According to GFN1-xTB (tight binding), a two-dimensional structure of PtSSe (+1.2% biaxial strain in its plane) has a calculated minimum direct band gap of 1.274 eV.
At the PET-OMAD-S (machine-learned potential) level, CaCd2As2 (P-3m1) shows a frequency of the lowest Γ-point optical mode (negative values denote imaginary frequencies) of 64.95 cm⁻¹.
At the DFT-r2SCAN level, NiAgCu2 (P2/m) shows a calculated E_gap of 0.00 eV.
According to MACE-MPA-0 (machine-learned potential), NaLaTi2O6 (Pmm2) has a cell volume per atom of 12.0 Å3/atom.
According to DFT-PBE, NiAs-type MoN (at 5 GPa) has a frequency of the lowest Γ-point optical mode (negative values denote imaginary frequencies) of 154.0 cm⁻¹.
At the PBE+D3 level, ordered Mg0.5Zn0.5O (P4/mmm) (-1.5% uniaxial strain along [100]) shows an E_strain of 1.790 meV atom⁻¹ and an axial stress under uniaxial loading (tensile positive) of -3.929 GPa.
At the PBE+D3 level, anti-CdCl2-type Cs2O (at 1.5 GPa) shows a cell volume per atom of 31.6 Å3/atom. Experiment gives Cs2O (R-3m) at ambient pressure a volume of 33.10 Å³/atom (diffraction).
At the DFT-PBE level, a two-dimensional structure of BiSbTe3 shows an enthalpy of formation of -0.17 eV atom⁻¹.